DFT results

Calculations on a nanosheet of Br3 Cl3 Ti2 with DFT (PBE) (remark: doubtful) yield an E_vac − E_VBM of 5.21 eV.
Calculations on L12 InPt3 (Pm-3m) with DFT (PBE) yield a bulk modulus B of 198 GPa.
Calculations on Ag1 Ca1 (Cmcm) with r2SCAN meta-GGA yield a V/N of 26.9 Å3/atom. When Ag1 Ca1 (Cmcm) is measured, the volume is 27.22 Å³/atom (diffraction).
With mBJ, we obtain for silica (C2/c) (under biaxial strain of +1.6% in the (010) plane) a theoretical minimum direct band gap of 8.453 eV. In the lab, unstrained SiO2 (P42/mnm) shows an optical gap of 8.75 eV (single crystal, 290 K, optical absorption threshold).
Calculations on a nanosheet of S4 Se1 Te3 Zr4 (same cell size and shape as Sn4S4Te3Se) with DFT (PBEsol) (remark: doubtful: the gap is so narrow that the bands may be crossed or inverted) yield a theoretical bandgap of 0.07 eV.
Calculations on ZrTiCl8 (P2) with r²SCAN+D3(BJ) yield a V/N of 25.9 Å3/atom.
Calculations on Ca3Al2N4 (C2/c) with HSE06@PBE yield a theoretical minimum direct band gap of 3.996 eV.
With r²SCAN+D3(BJ), we obtain for purple gold (AuAl2) (-0.8% [001] uniaxial strain) a theoretical bandgap of 0.00 eV. Experiment gives unstrained AuAl2 (Fm-3m) a band gap of 0 eV (a metal, no gap).
Calculations on Ni1 Rh1 Ru1 (I4mm) with DFT (PBEsol) yield an average DOS within approximately ±0.2 eV of the Fermi level of 1.349 states/eV per atom, a Fermi-surface average of vF of 3.455 10⁵ m/s, a direction-averaged ωp of 6.622 eV, an in-plane Drude plasma frequency of 6.971 eV, a Drude ħω_p (c-axis component) of 5.865 eV and a ρ × λ (directional average) of 4.965 10⁻¹⁶ Ω m².
With DFT (PBEsol), we obtain for Cd1 Hg1 S1 Te1 (P4/mmm) a formation energy from the elements of -0.17 eV per atom.
With DFT (PBEsol), we obtain for Pb3 Se1 Te2 (P-6m2) a theoretical bandgap of 0.52 eV.
With DFT (PBE), we obtain for IrNi3Si4 (Pm) a theoretical bandgap of 0.00 eV.
With DFT-LDA, we obtain for Cs2 I6 Li1 Sb1 (Fm-3m) a V/N of 38.9 Å3/atom.
Calculations on Al2 As5 In3 (Imm2) with r2SCAN meta-GGA yield a theoretical minimum direct band gap of 0.939 eV.
With MACE-MPA-0 (machine-learned potential), we obtain for Ge1 N4 Si1 Zr1 (Pm) a V/N of 13.3 Å3/atom.
Calculations on C5 Nb2 Ta3 (C2/m) (under biaxial strain of -1.2% in the (010) plane) with PET-OMat-S (machine-learned potential) yield a total energy per atom referenced to zero strain of 6.153 meV atom⁻¹ and an average in-plane stress (tensile positive) of -7.295 GPa.